[QSGW] RbTaTeO6 (Imma): calculated band gap = 5.87 eV
[HSE06 hybrid DFT] tetragonal Sr2CuScO3Se (P4/nmm): calculated band gap = 2.78 eV; vs lab value: band gap 2.95 eV (powder, diffuse reflectance)
[HSE06 hybrid DFT] rhombohedral W2SeS3 (R3m): calculated band gap = 1.56 eV
[DD-r2SCANH with spin-orbit coupling] tetragonal NaGaTe2 (I-42d): calculated band gap = 2.59 eV
[r2SCAN+rVV10] ScZrRh2SbTe (P-4m2): calculated band gap = 1.12 eV
[an optimally tuned hybrid with spin-orbit coupling] orthorhombic KLaCu2Sb2S6 (Pmn2_1): calculated band gap = 2.05 eV
[r2SCAN+rVV10] SO3 (R-3c): calculated band gap = 2.34 eV
[r2SCAN meta-GGA] cubic Sc4NiAu3Pb4 (P-43m): calculated band gap = 0.00 eV
[HSE06 hybrid DFT] orthorhombic Ba4As2Se (Pnma): calculated band gap = 1.60 eV
[HSE06 hybrid DFT] tetragonal TlInCl2 (P4mm): calculated band gap = 1.83 eV
[HSE06 hybrid DFT] orthorhombic HgZn2O3 (Fdd2): calculated band gap = 0.91 eV
[r2SCAN+rVV10] trigonal magnesium antimonate (MgSb2O6) (P-31m): calculated band gap = 3.04 eV; vs lab value: MgSb2O6 (P42/mnm): optical gap 4.05 eV (the middle of three measurements from 3.86 to 4.3 eV, at an unstated temperature)
[r2SCAN meta-GGA] CuCoO2 (P63/mmc): calculated band gap = 1.05 eV
[HSE06 hybrid DFT] orthorhombic MgInO(BO3) (Pnma): calculated band gap = 4.50 eV
[HSE06 hybrid DFT] monoclinic CdIn3GeN5 (P2_1): calculated band gap = 1.16 eV
[G0W0 with spin-orbit coupling] rhombohedral Ca3Cd2As2Se2 (R-3m): calculated band gap = 2.06 eV
[HSE06 hybrid DFT] trigonal SrMg5P4 (P-3m1): calculated band gap = 1.88 eV
[HSE06 hybrid DFT] orthorhombic AlSiCN (Pmc2_1): calculated band gap = 3.55 eV
[r2SCAN meta-GGA] hexagonal Mo3Al6Si4 (P6_3/mmc): calculated band gap = 0.00 eV
[HSE06 with spin-orbit coupling] orthorhombic CuBe4BTe6 (C222): calculated band gap = 1.78 eV
[HSE06 hybrid DFT] tetragonal Sr16Ca8NiTi23O72 (P4/mmm): calculated band gap = 2.30 eV
[HSE06 hybrid DFT] triclinic Cu6Mg3Zn4Al4Se16 (P1): calculated band gap = 1.86 eV
[HSE06 hybrid DFT] rhombohedral CsCuCd2Ga6Sn8Te8 (R-3m): calculated band gap = 0.00 eV
[HSE06 hybrid DFT] cubic Sr3SbBr3 (I4_132): calculated band gap = 2.27 eV
[HSE06 hybrid DFT] KNaCaLu4O8 (P21/m): calculated band gap = 5.55 eV
[HSE06 hybrid DFT] hexagonal LiBaAs (P-6m2): calculated band gap = 1.22 eV
[HSE06+D3] tetragonal LiCu2SbS4 (I-4): calculated band gap = 1.53 eV
[HSE06 hybrid DFT] tetragonal Zn4PS2Br (I-4): calculated band gap = 3.03 eV
[r2SCAN meta-GGA] rhombohedral LuBiMg2O6 (R3): calculated band gap = 2.23 eV
[HSE06 hybrid DFT] tetragonal Ra4RuO6 (I4/mmm): calculated band gap = 0.00 eV
[r2SCAN meta-GGA] hexacelsian (barium aluminosilicate) (P-3): calculated band gap = 5.58 eV
[HSE06 hybrid DFT] orthorhombic cesium permanganate (CsMnO4) (Pnma): calculated band gap = 3.45 eV